DFT results

Ni8GeSi7 (Pm, #6), under uniaxial strain of +1.5% in the [100] direction by DFT-PBEsol -> volume 12.0 Å³ per atom
V2WCN2 (Amm2, #38) by DFT-PBEsol -> volume 9.1 Å³ per atom
CaLaRu2O6 (Fm-3m) by SevenNet-l3i5 (machine-learned potential) -> bulk modulus 167 GPa
Fe7NiB4 (Amm2, #38), under 2.5 GPa by DFT-PBE -> lattice constant a 4.209 Å, lattice constant b 7.100 Å, lattice constant c 7.138 Å, density 7.673 g/cm³, mean distance to the nearest neighbour 2.114 Å, shortest distance from Fe to its first shell of neighbours 2.135 Å
MnNiP (P-62m, #189), ε_biax = +1.5% in the (0001) plane by DFT (LDA) -> density of states within about 0.2 eV of the Fermi level 0.688 states/eV per atom, spin polarisation near the Fermi level -56.52 %, largest spin moment on one atom 2.061 μB, energy relative to the unstrained cell 4.489 meV/atom, mean in-plane stress, positive in tension 4.528 GPa
VNCl (Cmmm, #65) by r2SCAN+D3(BJ)-ATM -> calculated band gap 0.00 eV
Sn2GeSi5 (R3m), +2% biaxial strain in the (100) plane by PET-OMat-S (machine-learned potential) -> volume 25.1 Å³ per atom
FeCo2Pt (Fm-3m, #225), in the unit cell of FeCo2Ge by DFT (LDA) -> calculated band gap 0.00 eV
rock-salt BaSe (Fm-3m, #225), under uniaxial strain of +1.2% in the [111] direction by DFT-PBEsol -> static dielectric constant 13.8; vs experiment: unstrained BaSe (Fm-3m): static permittivity 10.7
CaIn2SiGe (I4mm, #107) by DFT (r2SCAN) -> density of states within about 0.2 eV of the Fermi level 0.376 states/eV per atom
NbTa2CN2 (P-6m2, #187) by DFT-PBEsol -> density of states within about 0.2 eV of the Fermi level 0.398 states/eV per atom, Drude plasma energy (mean over directions) 3.970 eV, Drude plasma energy (in the basal plane) 4.617 eV, Drude plasma energy (along c) 2.159 eV, resistivity times mean free path, ρλ (mean over directions) 13.70 10⁻¹⁶ Ω m², resistivity times mean free path, ρλ (in the basal plane) 10.48 10⁻¹⁶ Ω m²
CO2 (P6222, #180) by PBE+D3 -> volume 8.2 Å³ per atom; vs experiment: CO2 (Pa-3): volume 14.82 Å³/atom (150 K, diffraction)
Tl4TiSnF12 (P-3m1, #164) by DFT (LDA) -> calculated smallest direct gap 3.653 eV
Hf2NbTi3C6 (C2/m, #12), ε_biax = -2.4% in the (001) plane by SCAN -> density of states within about 0.4 eV of the Fermi level 0.187 states/eV per atom
NaYF4 (R-3m, #166), uniaxial ε_[0001] = +1.5%, ε_⊥ = 0 by DFT-PBEsol -> calculated smallest direct gap 6.637 eV
W2SSe3, 2D sheet, uniaxial strain ε_yy = +1%, y in-plane and ⊥ shortest lattice vector by DFT-PBEsol (remark: doubtful) -> electron affinity 3.55 eV
MoHfP2 (P-3m1, #164), under uniaxial strain of +1.2% in the [11-20] direction by DFT-PBE -> density of states within about 0.2 eV of the Fermi level 0.424 states/eV per atom, energy relative to the unstrained cell 1.245 meV/atom, uniaxial stress, positive in tension 2.145 GPa
PtAg5 (P-3m1, #164) by MACE-MPA-0 (machine-learned potential) (remark: without LO-TO splitting) -> highest zone-center phonon 153 cm⁻¹
AgGaO2 (I-42d) by MACE-MPA-0 (machine-learned potential) -> volume 14.2 Å³ per atom; vs experiment: AgGaO2 (Pna21): volume 13.59 Å³/atom (293 K, diffraction)
rock-salt AgBr (Fm-3m) by hybrid DFT (HSE06) -> calculated band gap 2.03 eV; vs experiment: band gap 2.5 eV (powder, UV-vis diffuse reflectance)
Pb2ZnS2Se (P-3m1, #164) by PET-OMat-S (machine-learned potential) -> volume 24.1 Å³ per atom
Ga4P3As (P-4m2, #115) by SevenNet-l3i5 (machine-learned potential) -> formation energy -0.40 eV per atom
CCr2 (P-3m1, #164) by DFT (r2SCAN) -> lowest optical phonon at the zone centre (negative if imaginary) 261.6 cm⁻¹
CuMnO2 (P-1, #2), ε_biax = +2.4% in the (100) plane by PET-OMat-S (machine-learned potential) -> volume 12.5 Å³ per atom; vs experiment: unstrained CuMnO2 (C2/m): volume 11.38 Å³/atom (diffraction)
GaAlCO (P3m1, #156), under 10 GPa by RPBE (remark: doubtful: the average over energy may be far from the value at the Fermi level itself, and can even change the other way) -> density of states within about 0.2 eV of the Fermi level 0.108 states/eV per atom
TiGeO4 (P-421m, #113) by DFT-PBEsol -> formation energy -2.43 eV per atom
zinc-blende InP, under uniaxial strain of +2% in the [111] direction by PBE+D3(BJ) -> calculated band gap 0.42 eV; vs experiment: unstrained InP (cubic (-43m), F-43m): band gap 1.35 eV
Pb3Zr2TiO9 (Amm2, #38) by MACE-MPA-0 (machine-learned potential) (remark: without LO-TO splitting) -> highest zone-center phonon 771 cm⁻¹
Sn2PbSi (P-4m2, #115) by BLYP -> elastic constant C33 48.42 GPa, elastic constant C44 23.14 GPa, Poisson's ratio (Hill average) 0.256, longitudinal speed of sound in a polycrystal 3.208 km/s, transverse speed of sound in a polycrystal 1.836 km/s, elastic Debye temperature 182.7 K
CrBr2 (C2/m, #12) by r2SCAN+rVV10 (remark: not the ground state) -> magnetic moment 1.33 μB per atom
HfSi3O8 (P2), +1.5% biaxial strain in the (001) plane by DFT-PBE -> longest distance from O to its first shell of neighbours 2.020 Å, strain normal to the (001) plane -0.931 %
B3 ZnO by rev-vdW-DF2 -> density 5.574 g/cm³, mean distance to the nearest neighbour 1.989 Å, lattice constant a 4.594 Å, shortest distance from Zn to another atom 1.989 Å; vs experiment: a = 4.463 Å (zinc blende); ZnO (zincite, P63mc): density 5.675 g/cm³ (298 K, theoretical, from X-ray diffraction)